1. BaScZn (space group #123): DFT-PBEsol average volume per atom 27.7 Å^3/atom
2. Th4N4Br3Cl (space group I4mm): DFT-PBEsol m<sub>e</sub>* 0.64 m_0
3. ilmenite-type LN, +1.5% shear, axes [1-100] and [11-20]: PET-OMat-S (machine-learned potential) (remark: without LO-TO splitting) highest-frequency Γ mode without LO–TO splitting 752 cm⁻¹ [experimental value: unstrained LiNbO3 (R-3): highest zone-centre phonon 738 cm⁻¹ (powder, Raman scattering)]
4. CsAuF<sub>6</sub> (cesium hexafluoroaurate) (space group #166), +0.5% (0001) biaxial strain: DFT-HSE06 lattice constant a 8.224 angstrom, unit-cell parameter c 8.173 angstrom, mass per unit volume 4.619 g/cm³, average nearest-neighbor distance 2.062 angstrom, shortest center-to-vertex distance in the Au coordination polyhedron 1.895 angstrom, maximum distance from Au to its first-shell neighbors 1.895 angstrom
5. As<sub>2</sub>Ga<sub>4</sub>NSb (space group #121), at 1.5 gigapascals: GLLB-SC theoretical energy gap 0.79 eV
6. tetragonal silicon disulfide: PBEsol on HSE06 bands + SOC isotropic average of the electron mobility at T = 300 K 131.0 cm2/V·s, μ<sub>e</sub>,ab (300 K) 119.2 cm2/V·s, μ<sub>n</sub> (∥ c, T = 300 K) 154.7 cm2/V·s, longitudinal electron mobility (parallel to stress, 300 K) 119.2 cm2/V·s, average electron mobility perpendicular to the stress at 300 K 136.9 cm2/V·s, directionally averaged hole mobility at 300 K 23.15 cm2/V·s
7. AsGa<sub>4</sub>In<sub>3</sub>P<sub>6</sub> (space group #160), +1.5% (0001) biaxial strain: DFT-PBEsol average volume per atom 23.2 Å^3/atom
8. La4PAsSb2 (space group P2/m), -1% uniaxial strain along [001]: PET-OMat-S (machine-learned potential) average volume per atom 31.6 Å^3/atom
9. Cl<sub>6</sub>K<sub>3</sub>Sc (space group #148): revTPSS (remark: doubtful) m<sub>e</sub>* 6.28 m_0
10. BrH<sub>3</sub>S (space group #160), [1-100] axis strained uniaxially by +3%: HSE06+D3 theoretical energy gap 5.61 eV
11. GeSi<sub>7</sub>VW<sub>3</sub> (space group #99): DFT-PBEsol ΔH<sub>f</sub> -0.43 eV/atom
12. Bi<sub>3</sub>In<sub>4</sub>Ni<sub>4</sub>Sb (space group #215): DFT-PBEsol average volume per atom 20.9 Å^3/atom
13. Cu<sub>4</sub>LaPt (space group #187): DFT-r2SCAN 300 K lattice-scattering resistivity in the basal plane 29.91 μΩ-cm, phonon-limited resistivity along the c axis at 300 K 11.73 μΩ-cm, λ<sub>ep</sub> 0.295, electron MFP at 300 K 7.874 nm
14. IrPTe (space group #198): DFT (LDA) bulk elastic modulus 184 GPa
15. NbNi2 (space group Cmcm): DFT-r2SCAN average volume per atom 13.0 Å^3/atom
16. CuInSn (space group #131): PET-MAD-S 1.6 (machine-learned potential) ΔH<sub>f</sub> -0.01 eV/atom
17. ordered InP<sub>0.25</sub>As<sub>0.25</sub>Sb<sub>0.5</sub> (space group #111): DFT-r2SCAN G<sub>VRH</sub> 25.91 GPa, VRH-averaged elastic modulus E 66.57 GPa, elastic stiffness constant C<sub>11</sub> 74.55 GPa, elastic stiffness constant C<sub>12</sub> 39.98 GPa, elastic stiffness constant C<sub>13</sub> 39.92 GPa, elastic stiffness constant C<sub>33</sub> 75.49 GPa
18. MoN<sub>6</sub>Ti<sub>5</sub> (space group #164): DFT-HSE06 mean density of states in a window of roughly ±0.4 eV centred on E<sub>F</sub> 0.373 states/eV per atom
19. Cu<sub>2</sub>Ge (space group #189): DFT-r2SCAN bulk resistivity at room temperature 16.6 μΩ-cm
20. SrCaMg4Zn2Sn2 (space group Amm2): DFT-PBEsol Debye temperature from elastic constants 289.2 K
21. CdAl4As4Se (space group R3m): PET-OMat-S (machine-learned potential) ΔH<sub>f</sub> -0.50 eV/atom
22. GdO<sub>2</sub>Sc (space group #166), at 8 gigapascals: r2SCAN50 largest local spin magnetic moment μ<sub>spin</sub> 6.853 μ_B
23. Y2IrAgC (space group P4/mmm): DFT-HSE06 (remark: without LO-TO splitting) highest-frequency Γ mode without LO–TO splitting 823 cm⁻¹
24. MnFe2Co3 (space group P4/mmm), +2.4% biaxial strain in the (110) plane: DFT-HSE06 average volume per atom 12.4 Å^3/atom